First-principles data

Formula, Symmetry, Case, Theory, Remark, Result, experimental value
orthorhombic Cu2AgPS4, "Pmn21, #31", "point defect Fe_Cu, 1 in 8", revPBE0, -, computed widest gap near the Fermi level 2.446 eV; computed gap between filled and empty levels 2.446 eV; net spin moment of the cell 3 μB; largest spin moment on one atom 2.803 μB, -
trigonal ZnHg2MgS4, "P3m1, #156", "point defect Cd_Hg (site 2 of 2), 5.56% Cd", HSE06, -, computed widest gap near the Fermi level 1.425 eV; computed gap between filled and empty levels 1.425 eV, -
SrScCuTe3, Cmcm, "neutral Cu-on-Te antisite (3-fold site), 36-atom cell", HSE06, -, computed widest gap near the Fermi level 1.170 eV; computed gap between filled and empty levels 0.000 eV, -
monoclinic In3P2As, "Pm, #6", -, HSE06, -, computed widest gap near the Fermi level 0.975 eV; computed gap between filled and empty levels 0.975 eV, -
trigonal Cd5MgS6, "P3m1, #156", "point defect V_Cd^{0} (site 3 of 5), 48-atom cell", HSE06, -, computed widest gap near the Fermi level 1.918 eV; computed gap between filled and empty levels 0.105 eV; net spin moment of the cell 2 μB; largest spin moment on one atom 0.405 μB, -
tetragonal ScSi2TaO8, "I-4, #82", "point defect V_O^{0} (site 1 of 2), 48-atom cell", HSE06, -, computed widest gap near the Fermi level 2.777 eV; computed gap between filled and empty levels 2.777 eV, -
SnSi11, Pm, "B substituting for Si (site 6 of 11), 1 in 22", HSE06, -, computed widest gap near the Fermi level 0.395 eV; computed gap between filled and empty levels 0.000 eV, -
scheelite VScO4, -, -, vdW-DF, -, computed widest gap near the Fermi level 2.574 eV; computed gap between filled and empty levels 2.574 eV, "VScO4 (I41/amd): optical gap = 3.49 eV (77 K, lowest band of the luminescence excitation spectrum)"
trigonal Au3NiKC6N6, "P312, #149", "point defect N_C^{0}, 34-atom cell", HSE06, -, computed widest gap near the Fermi level 1.587 eV; computed gap between filled and empty levels 1.197 eV; net spin moment of the cell 3 μB; largest spin moment on one atom 1.726 μB, -
tetragonal Hg4S2SeTe, "I-42m, #121", "point defect V_S^{0}, 32-atom cell", GW (G₀W₀@r²SCAN), doubtful, computed widest gap near the Fermi level 0.470 eV; computed gap between filled and empty levels 0.470 eV, -
SnS2, R-3m, "Ir substituting for Sn (site 1 of 2), 1 in 12", DD-r²SCANH, -, computed widest gap near the Fermi level 1.369 eV; computed gap between filled and empty levels 0.810 eV; net spin moment of the cell 1 μB; largest spin moment on one atom 0.510 μB, undoped SnS2 (2H): band gap = 2.18 eV
MgCdTe2, Pmc21, -, DD-RSH-CAM, -, computed widest gap near the Fermi level 2.841 eV; computed gap between filled and empty levels 2.841 eV, -
BaZnOS, P3m1, "N substituting for O, 1 in 9", HSE06, "doubtful: the run may have ended in a false, metastable or unconverged electronic or spin state", computed widest gap near the Fermi level 0.980 eV, "undoped BaZnOS (Cmcm): band gap = 3.9 eV (powder, diffuse reflectance)"
tetragonal TiSn2O4, "P42/mbc, #135", "point defect Fe_Ti, 1 in 4", HSE06, -, computed widest gap near the Fermi level 1.293 eV; computed gap between filled and empty levels 0.000 eV; net spin moment of the cell 6 μB; largest spin moment on one atom 4.153 μB, "TiSn2O4 (P42/mbc): optical gap = 1.5 eV (roughly, the onset of the photovoltage, at an unstated temperature, by surface photovoltage spectroscopy, on a powder)"
monoclinic TiZrGe2O8, "P2, #3", "point defect V_O^{0} (next to 1 Ge and 1 Ti), 24-atom cell", HSE06, -, computed widest gap near the Fermi level 2.383 eV; computed gap between filled and empty levels 2.383 eV, -
tetragonal ZrGeO4, "I41/a, #88", "point defect Bi_Zr, 25% Bi", HSE06, -, computed widest gap near the Fermi level 3.223 eV; computed gap between filled and empty levels 0.349 eV; net spin moment of the cell 1 μB; largest spin moment on one atom 0.198 μB, -
tetragonal SnMgNa2Se4, "I-4, #82", "point defect Pb_Na (site 1 of 2), 1 in 8", rev-vdW-DF2, -, computed widest gap near the Fermi level 1.155 eV; computed gap between filled and empty levels 0.000 eV, -
orthorhombic Sn2BaF5I, "Pmma, #51", "point defect Cl_F (site 3 of 3), 1 in 20", HSE06, -, computed widest gap near the Fermi level 3.289 eV; computed gap between filled and empty levels 3.289 eV, -
orthorhombic Al3PAsSb, "C222, #21", -, PBEsol, -, computed widest gap near the Fermi level 0.867 eV; computed gap between filled and empty levels 0.867 eV, -
monoclinic Cd7MnAs16, "C2, #5", close pair, HSE06, doubtful, computed widest gap near the Fermi level 0.945 eV; computed gap between filled and empty levels 0.945 eV, -
rhombohedral Cd8S6SeTe, "R3m, #160", "point defect Te_Cd^{0} (site 4 of 8), 48-atom cell", HSE06, -, computed widest gap near the Fermi level 0.755 eV; computed gap between filled and empty levels 0.755 eV, -
rhombohedral Nb3HfO6, "R-3, #148", -, PBEsol, -, computed widest gap near the Fermi level 0.990 eV; computed gap between filled and empty levels 0.990 eV, -
triclinic Ga5In3Se4S4, "P1, #1", "point defect P_S (site 2 of 4), 1 in 8", r²SCAN+D3(BJ), "doubtful: the moment doesn't fit the electron count, so bands are partly filled on this k-mesh", computed widest gap near the Fermi level 0.890 eV; computed gap between filled and empty levels 0.000 eV, -
wurtzite MgTe, P63mc, "Ti substituting for Mg, 1 in 24", r²SCAN, -, computed widest gap near the Fermi level 1.545 eV; computed gap between filled and empty levels 1.498 eV, "undoped MgTe (β, wurtzite, P63mc): band gap = 3.49 eV (direct)"